{"formula": "GaAl2PAs2", "sg": "P3m1", "case": "neutral V_As center (next to 3 Al and 1 Ga), biaxially strained by +1.5% in the (0001) plane (ordered-cell indices), supercell of 24 atoms, chemical potentials of the pure elements", "xc": "r2SCAN", "remark": "doubtful: it includes the strain energy of another functional's geometry", "defect formation energy [eV]": 4.41}
{"formula": "Na6Cl5Br", "sg": "C2/m", "case": "neutral Br_Cl center (site 1 of 3), 36-atom cell, chemical potentials of the pure elements", "xc": "PBEsol", "defect formation energy [eV]": 0.39}
{"formula": "zincblende cadmium(II) telluride(110)", "sg": "F-43m", "case": "slab thickness = 4.6 Å", "xc": "HSE06@PBE", "ionization energy [eV]": 5.76, "experiment": "ionisation energy 5.78 eV ((110) face)"}
{"formula": "ordered Hf0.5Zr0.5O2(010)", "sg": "P2_1/m", "case": "slab thickness = 5.4 Å", "xc": "PBE0@PBE", "ionization energy [eV]": 7.37}
{"formula": "pyrite copper disulphide", "case": "neutral V_Cu center, simulation box of 24 atoms", "xc": "PBE", "density of states within about 0.4 eV of the Fermi level [states/eV per atom]": 0.505}
{"formula": "Mo4SSeTe6", "sg": "Pm", "case": "two-dimensional crystal, thickness of 2 layers", "xc": "r2SCAN", "density of states within about 0.2 eV of the Fermi level [states/eV per atom]": 0.287}
{"formula": "GeSi4C", "sg": "Imm2", "case": "neutral Si vacancy (site 4 of 4), 30-atom cell, from the pure elements", "xc": "LDA", "defect formation energy [eV]": 1.96}
{"formula": "ordered Sc0.5Ga0.5N(100)", "sg": "Pmn2_1", "case": "slab thickness = 8.3 Å", "xc": "PBEsol", "ionization energy [eV]": 4.53}
{"formula": "Al4PAs2Sb", "sg": "Pmm2", "xc": "MACE-MPA-0 (machine-learned potential)", "transverse speed of sound in a polycrystal [km/s]": 3.090, "elastic Debye temperature [K]": 356.6}
{"formula": "BiSbSeTe2", "sg": "R3m", "case": "two-dimensional crystal, thickness of 2 layers", "xc": "HSE06@PBE", "calculated smallest direct gap [eV]": 0.730}
{"formula": "SnPtSe4 (tin platinum selenide)", "sg": "Imma", "case": "(110)-oriented surface, slab thickness = 8.2 Å", "xc": "PBE", "surface energy [J/m2]": 0.37}
{"formula": "Ag2InAlSe4 (silver indium aluminum selenide)", "sg": "I-4", "case": "Si_Al center, 1/4 substitution", "xc": "PBEsol", "lattice constant a [Å]": 5.984, "lattice constant c [Å]": 11.52, "mean distance from the doped site to its 4 nearest neighbours [Å]": 2.359, "change in volume per atom [%]": 0.463}